First-principles data

Formula; Space group; System; Functional; Remark; Result; expt.
Zr₂WTi₃; R3̄m, rhombohedral; -; PBEsol+DMFT; -; computed Eg 0.00 eV; -
cubic BaMoO₃; -; +1% uniaxial strain along [001]; r²SCAN; without LO-TO splitting; highest phonon wavenumber at q = 0 (without LO–TO splitting) 539 cm-1; -
MnP-type vanadium monosulfide; -; +2.25% shear strain between [001] and [100]; r²SCAN; without LO-TO splitting; highest phonon wavenumber at q = 0 (without LO–TO splitting) 416 cm-1; -
Hg4TeSe3; Pm; -; r2SCAN+D3(BJ); -; "highest phonon frequency at q = 0 for the cell used in the calculation 188.9 cm-1; excess enthalpy over a mechanical mixture of Pnma HgSe and Pnma HgTe 6.960 meV atom⁻¹"; -
Al2IClBr4; P1; -; rVV10; doubtful: it relaxed to a cell whose proportions differ from the given one's by over 8%; conduction-band effective mass 0.82 m_e; -
Si₇Ge₅P₁₆; P1, triclinic; -; N12; -; cell volume per atom 20.3 Å^3/atom; -
TiSiC₂; P4̄m2, tetragonal; -; GGA-PBEsol; -; computed Eg 0.36 eV; -
hexagonal dinickel silicide; -; -; r²SCAN; without LO-TO splitting; highest phonon wavenumber at q = 0 (without LO–TO splitting) 409 cm-1; -
TaRuPtPd; Pmmm, orthorhombic; -; HSE; -; enthalpy of formation -0.60 eV atom⁻¹; -
zinc indium selenide; P4̄2m, tetragonal; -1% biaxial strain in the (001) plane; r2SCAN+D4; -; "ΔE vs. the undeformed cell 0.928 meV atom⁻¹; half-trace of the in-plane stress tensor (compression negative) -0.558 GPa"; -
LaErIr₂Al; C2, monoclinic; -; GGA-PBEsol; -; "mean density of states in a window of roughly ±0.4 eV centred on EF 1.335 states/eV per atom; spin polarization near the Fermi level -61.89 %; maximum local spin moment 2.570 μ_B"; -
Fr₂AgSbBr₂Cl₄; I4/mmm, tetragonal; -; r²SCAN; -; conduction-band effective mass 0.34 m_e; -
BaSrCl₄; P4/mmm, tetragonal; -; revTPSS; doubtful: it includes the strain energy of another functional's geometry; excess enthalpy over a mechanical mixture of Fm3̄m SrCl₂ and Fm3̄m BaCl₂ 7.152 meV atom⁻¹; -
phosphorus pentaselenide; Fdd2, orthorhombic; -; r²SCAN; -; cell volume per atom 34.7 Å^3/atom; P2Se5 (P21/c): volume = 26.97 Å³/atom (295 K, diffraction)
SnGe3Si2N8; R-3m; -; PET-OMat-S (machine-learned potential); -; "VRH shear modulus G 168.7 GPa; E_VRH 404.2 GPa; elastic stiffness coefficient c11 478.3 GPa; elastic stiffness coefficient c12 115.8 GPa; elastic stiffness coefficient c13 82.25 GPa; elastic stiffness coefficient c33 491.0 GPa"; -
RbLiBr₂; Immm, orthorhombic; +0.75% uniaxial strain along [100]; DD-r2SCANH; -; computed Eg 7.29 eV; -
Cs₃Sc₂AlSb₃H₃; R3, rhombohedral; -; HISS+SOC; doubtful; direction-averaged hole mass mh (harmonic mean) 1.609 m_e; -
MgPb₄S₄Se; C2/m, monoclinic; -; r²SCAN; -; cell volume per atom 25.6 Å^3/atom; -
SrSbNO₂; Ima2, orthorhombic; -; GGA-PBEsol; doubtful; direction-averaged hole mass mh (harmonic mean) 1.252 m_e; -
barium zirconate; R3̄c, rhombohedral; -; evGW@r2SCAN; -; computed Eg 5.27 eV; BaZrO3 (cubic perovskite, Pm-3m): band gap = 5.33 eV
Ca₂IrAgC; P4/mmm, tetragonal; -; PET-OMat-S (machine-learned potential); without LO-TO splitting; highest phonon wavenumber at q = 0 (without LO–TO splitting) 785 cm-1; -
NaLi₂BiBr₆; R3̄, rhombohedral; +2.25% biaxial strain in the (0001) plane; HISS+SOC; -; computed direct band gap 3.592 eV; -
Pd2PtSn4; C2/m; -; HSE; -; "mean density of states in a window of roughly ±0.4 eV centred on EF 0.298 states/eV per atom; excess enthalpy over a mechanical mixture of C2/m Pd₃Sn₄ and C2/m Pt₃Sn₄ -22.97 meV atom⁻¹"; -
TiFe2Co2Au; Imm2; -; PBEsol+SOC; doubtful; "mean density of states in a window of roughly ±0.4 eV centred on EF 0.929 states/eV per atom; maximum local spin moment 2.296 μ_B; maximum absolute site-resolved orbital moment m_orb 0.051 μ_B"; -
Sr₂AuSb; Fm3̄m, cubic; -; r²SCAN; -; enthalpy of formation -1.07 eV atom⁻¹; -
Na₄SSe; P4/mmm, tetragonal; -; B1WC; -; computed Eg 3.19 eV; -
CsInBr₃; Imm2, orthorhombic; -1.5% biaxial strain in the (001) plane; HSE; -; computed direct band gap 3.597 eV; -
WZrS2Se2; P3m1; -; r2SCAN+D3(BJ); -; lowest optical phonon frequency at Γ (imaginary shown as negative) 21.51 cm-1; -
LiH₂PO₃S; Cm, monoclinic; -; HSE; -; enthalpy of formation -1.54 eV atom⁻¹; -
Ag₂HPS₄; P1, triclinic; -; GGA-PBEsol; -; computed direct band gap 1.795 eV; -
MgCdZn₃O₅; Imm2, orthorhombic; -; HLE17; -; conduction-band effective mass 0.32 m_e; -
ScInS₃; P2₁/m, monoclinic; -; r²SCAN; -; cell volume per atom 23.3 Å^3/atom; -